First-principles data

- Co5Pt6 [No. 71]: DFT (PBEsol) lowest optical phonon at the zone centre (negative if imaginary) 64.81 cm⁻¹
- Cu4In2ScTi [No. 123], P4/mmm order with 33% unlike pairs: SevenNet-l3i5 (machine-learned potential) energy relative to the P4/mmm order with 100% unlike pairs 133.0 meV/atom
- Co3MnPt2 [No. 12]: MACE-MPA-0 (machine-learned potential) shear modulus (Hill average) 94.76 GPa, Young's modulus (Hill average) 244.6 GPa, Poisson's ratio (Hill average) 0.291, longitudinal speed of sound in a polycrystal 4.936 km/s, transverse speed of sound in a polycrystal 2.680 km/s, elastic Debye temperature 378.2 K
- BaPbIrGe2 [I4mm]: hybrid DFT (HSE06) computed band gap 0.00 eV
- C4H4BI3N2 [No. 2]: rVV10 lowest optical phonon at the zone centre (negative if imaginary) 25.30 cm⁻¹
- Ag6AlSn3 [No. 8], on the lattice of Ag6AlGa3: DFT (r2SCAN) computed band gap 0.00 eV
- CrMo2N4Nb [No. 156], P3m1 order with 4% unlike pairs: DFT (PBEsol) volume 9.5 Å³ per atom
- C6H6Se6 [No. 14], on the lattice of C6H6S6: r2SCAN+SOC computed smallest direct gap 1.878 eV
- BiCu [No. 51], -1% biaxial strain in the (001) plane: rev-vdW-DF2 (remark: doubtful) density of states within about 0.2 eV of the Fermi level 0.341 states/eV per atom
- MgS4Se2Zn5 [No. 156], at 3 GPa: evGW0@PBEsol computed smallest direct gap 3.071 eV
- RbPbP [P63mc], on the lattice of RbPbAs: DFT (r2SCAN) electron effective mass 0.62 electron masses
- CdO6SiZn3 [No. 160]: SevenNet-l3i5 (machine-learned potential) volume 11.8 Å³ per atom
- Al4AsGaSb4 [No. 44], at 3 GPa: DFT (PBEsol) computed smallest direct gap 0.638 eV
- C6H4S4 [P-1], at 1.5 GPa: HSE06+D3(BJ) lowest optical phonon at the zone centre (negative if imaginary) 32.02 cm⁻¹
- C26H18N4Ni [No. 36], at 2 GPa: r2SCAN+rVV10 volume 8.2 Å³ per atom; vs experiment: C26H18N4Ni (Cmc21) at ambient pressure: volume 9.38 Å³/atom (150 K, diffraction)
- CO2-III [Cmce], -1.2% uniaxial strain along [100]: r2SCAN-L hole mass (harmonic mean over directions) 3.320 m_e
- CrIr2Rh [No. 123]: TM (remark: doubtful: it includes the strain energy of another functional's geometry) formation energy -0.17 eV per atom
- Ni3PtY4 [No. 139]: DFT (PBEsol) density of states within about 0.4 eV of the Fermi level 0.663 states/eV per atom
- Al3CoCu8Ti4 [No. 123], at 8 GPa: DFT (r2SCAN) lattice constant a 2.838 Å, lattice constant c 25.25 Å, density 6.856 g/cm³, mean distance to the nearest neighbour 2.509 Å
- CoFe7 [No. 166]: hybrid DFT (HSE06) volume 12.1 Å³ per atom
- MoNb2O8 [No. 35], -1.2% uniaxial strain along [010]: hybrid DFT (HSE06) volume 13.8 Å³ per atom
- GaN2NiTi4 [No. 187], -1% uniaxial strain along [1-100]: DFT (LDA) density of states within about 0.2 eV of the Fermi level 0.738 states/eV per atom
- MnPb2 [No. 140]: MACE-MPA-0 (machine-learned potential) (remark: not the ground state) volume 24.5 Å³ per atom
- F6LiNaSn [No. 149]: PET-OMat-S (machine-learned potential) elastic constant C44 29.52 GPa, Poisson's ratio (Hill average) 0.269, longitudinal speed of sound in a polycrystal 4.698 km/s, transverse speed of sound in a polycrystal 2.640 km/s, elastic Debye temperature 373.8 K
- Fe-langasite Fe3O14SbSi2Sr3, spins 120° order: r2SCANh computed band gap 3.68 eV
- Co3Zn4 [No. 166]: DFT (r2SCAN) (remark: doubtful: the cells may differ in a second way, such as a distortion that only some of them made, so their differences needn't come from the stated change) density of states within about 0.2 eV of the Fermi level 0.546 states/eV per atom, shear modulus (Hill average) 50.20 GPa, Young's modulus (Hill average) 133.1 GPa, elastic constant C11 251.4 GPa, elastic constant C12 91.89 GPa, elastic constant C13 54.98 GPa
- PbSe2Zn [No. 123]: DFT (r2SCAN) volume 24.5 Å³ per atom
- AlAs3Ga3Sb [No. 156]: DFT (r2SCAN) volume 24.3 Å³ per atom
- LiNdSe2 [R-3m]: hybrid DFT (HSE06) magnetic moment 0.75 μB per atom
- AlGaMn2Ni2Ti2 [No. 115]: DFT (PBEsol) lowest optical phonon at the zone centre (negative if imaginary) 158.0 cm⁻¹
- Ag2MnSb2Se6 [No. 12], on the lattice of Ag2Sb2MnS6: DFT (r2SCAN) mean distance to the nearest neighbour 2.632 Å, mean distance from the Se site to its first shell of neighbours 2.687 Å
- CdMg2Te4Zn [No. 8], -0.5% uniaxial strain along [001]: DFT (r2SCAN) volume 32.7 Å³ per atom